Computed values

Compound	Symmetry	System	experimental value	Method	Remark	Result
rhombohedral Bi<sub>2</sub>CuFeO<sub>6</sub>	R3, No. 146	-	-	hybrid DFT (HSE06)	-	calculated smallest direct band-gap energy E<sub>g</sub>,dir 1.71 eV; calculated density 8.71 g cm⁻³; energy above the lowest-energy combination of other phases 116 meV/atom
Mn5GeSi2	Cmcm	-	-	r2SCAN+rVV10	-	maximum local magnetic moment 3.34 Bohr magnetons; net magnetization 1.60 T; abs(P(E<sub>F</sub>)) 7 %; energy advantage of parallel spin alignment over the best alternative arrangement 27 meV per magnetic atom
monoclinic BiSb<sub>7</sub>Te<sub>12</sub>	C2/m, No. 12	-	-	the study of doping limits (r2SCAN+rVV10, against HSE06's band edges)	-	n-type doping limit below the conduction band minimum 0.17 eV; E<sub>F</sub> − E<sub>V</sub> at the p-type doping limit -0.49 eV
SmMn6Sn6	P6/mmm	-	SmMn6Sn6 (Immm): saturation moment per atom 1 μB (2 K, magnetization isotherms)	DFT (r2SCAN)	4f moments left out; the magnetic order is undecided	maximum local magnetic moment 3.79 Bohr magnetons; net magnetization 0.95 T; abs(P(E<sub>F</sub>)) 25 %; energy advantage of parallel spin alignment over the best alternative arrangement 2 meV per magnetic atom
hexagonal Ga<sub>3</sub>Nb<sub>2</sub>Rh	P6<sub>3</sub>/mmc, No. 194	-	-	DFT (r2SCAN)	-	volume 15.2 Å3/atom
Zr4TaAl3	I4/mcm	(310) surface	-	DFT (r2SCAN)	-	E<sub>surf</sub> 1.98 J/m2
monoclinic O<sub>9</sub>PrTa<sub>3</sub>	P2<sub>1</sub>/m, No. 11	-	-	DFT (r2SCAN)	4f moments left out	net magnetic moment μ 0.00 μ_B/atom
rhombohedral hafnium monochloride (HfCl)	R-3m, No. 166	(0001) slab	-	DFT (r2SCAN)	-	WF 3.31 eV
Li2HfI6	R-3	(0001) surface	-	r2SCAN+D4	-	E<sub>surf</sub> 0.07 J/m2
monoclinic KMg<sub>3</sub>NaO<sub>4</sub>	Cm, No. 8	-	-	DFT (r2SCAN)	-	shear elastic modulus 39 GPa; modulus of elasticity in tension 101 GPa
orthorhombic zirconium diphosphide (ZrP<sub>2</sub>)	Pnma, No. 62	-	volume 16.69 Å³/atom (diffraction)	DFT (r2SCAN)	-	volume 16.8 Å3/atom
trigonal CaGe<sub>4</sub>O<sub>9</sub>	P321, No. 150	-	-	hybrid DFT (HSE06)	-	calculated smallest direct band-gap energy E<sub>g</sub>,dir 5.19 eV; calculated band-gap energy (incl. SOC) 5.11 eV
GaSiO3	C2/c	-	-	a fit to the RPA's screening (on r2SCAN's bands)	-	screening parameter 1.40 Å⁻¹
CaMg2Ga4	C2/c	-	-	DFT (r2SCAN)	-	bulk modulus K 53 GPa
dolomite-type B<sub>2</sub>O<sub>6</sub>SnSr	-	(10-14) slab, slab: large	-	learned potential, on a structure that it relaxed and DFT didn't	-	CO adsorption energy from a machine learning potential (structure relaxed with that potential, not DFT) -0.41 eV
rhombohedral As<sub>2</sub>Ge<sub>3</sub>Se<sub>6</sub>	R-3m, No. 166	-	-	HSE06+D3	-	calculated smallest direct band-gap energy E<sub>g</sub>,dir 0.52 eV; calculated band-gap energy (incl. SOC) 0.44 eV; calculated density 5.95 g cm⁻³; energy above the lowest-energy combination of other phases 89 meV/atom
Nd5Ni6In11	Cmmm	-	-	DFT (r2SCAN)	-	formation energy per atom -0.50 eV/atom
tetragonal ordered Hg<sub>0.5</sub>Zn<sub>0.5</sub>Te	P-4m2, No. 115	v<sub>Zn</sub><sup>×</sup>	-	r2SCAN+rVV10	-	ΔM<sub>tot</sub> per vacancy 0.00 Bohr magnetons
alpha-VIr	Cmmm	-	volume 13.67 Å³/atom (diffraction)	DFT (r2SCAN)	-	volume 13.6 Å3/atom
orthorhombic Ge<sub>2</sub>HfRu	Pbam, No. 55	-	-	DFT-PBEsol	-	volume 15.8 Å3/atom
orthorhombic Fe<sub>5</sub>Ga<sub>3</sub>	Cmmm, No. 65	-	-	DFT (r2SCAN)	-	calculated density 7.98 g cm⁻³; energy above the lowest-energy combination of other phases 28 meV/atom; cohesive energy 4.07 eV/atom; DOS at E<sub>F</sub> 0.36 per eV per atom
cubic Al<sub>7</sub>Cu<sub>16</sub>Zr<sub>6</sub>	Fm-3m, No. 225	(311) slab	-	DFT (r2SCAN)	-	E<sub>surf</sub> 2.12 J/m2
trigonal Br<sub>2</sub>Gd<sub>2</sub>Ge	P-3m1, No. 164	-	-	r2SCAN+rVV10	-	calculated band gap 0.33 eV
orthorhombic La<sub>4</sub>O<sub>4</sub>Sb<sub>3</sub>	Amm2, No. 38	-	-	r2SCAN+rVV10	-	shear elastic modulus 37 GPa; modulus of elasticity in tension 95 GPa
trigonal InPd<sub>2</sub>Se<sub>3</sub>	P-3m1, No. 164	(0001) slab	-	DFT (r2SCAN)	-	WF 4.74 eV
pyrochlore Ce<sub>2</sub>Nd<sub>2</sub>O<sub>7</sub>	-	-	-	G0W0 with the Bethe-Salpeter equation (from r2SCAN)	estimated for the indirect exciton, with the direct one at 3.54 eV; 4f levels left out	calculated optical band gap (G0W0-BSE) 3.40 eV
orthorhombic Ag<sub>2</sub>Cs<sub>2</sub>Te<sub>4</sub>Zr	C222, No. 21	gap: HSE06, wavelength: 589, thickness: 500	-	an independent-particle absorption spectrum (r2SCAN, shifted to HSE06's gap)	-	calculated offset of the absorption edge above E<sub>g</sub> 0.63 eV; RI at 589 nm 2.86; birefringence at a wavelength of 589 nm 0.052
SmCo9Si4	I4/mcm	-	saturation moment per atom 0.1085 μB (2 K, magnetisation at 6 T)	DFT (r2SCAN)	4f moments left out	maximum local magnetic moment 1.65 Bohr magnetons; net magnetization 0.69 T; abs(P(E<sub>F</sub>)) 53 %; energy advantage of parallel spin alignment over the best alternative arrangement 21 meV per magnetic atom
orthorhombic Y<sub>2</sub>Zn<sub>3</sub>	Immm, No. 71	-	-	DFT (r2SCAN)	-	net magnetic moment μ 0.00 μ_B/atom
orthorhombic Al<sub>5</sub>Cu<sub>3</sub>Y<sub>2</sub>	Ibam, No. 72	-	-	DFT (r2SCAN)	-	calculated band gap 0.00 eV
Li2PO2N	Cmc21	(010) surface	-	r2SCAN+rVV10	-	VBM depth below vacuum (semi-local functional) 6.49 eV; electron affinity (semilocal DFT) -0.04 eV
orthorhombic B<sub>2</sub>Fe<sub>5</sub>	Cmmm, No. 65	-	-	DFT (r2SCAN)	-	shear elastic modulus 123 GPa; modulus of elasticity in tension 309 GPa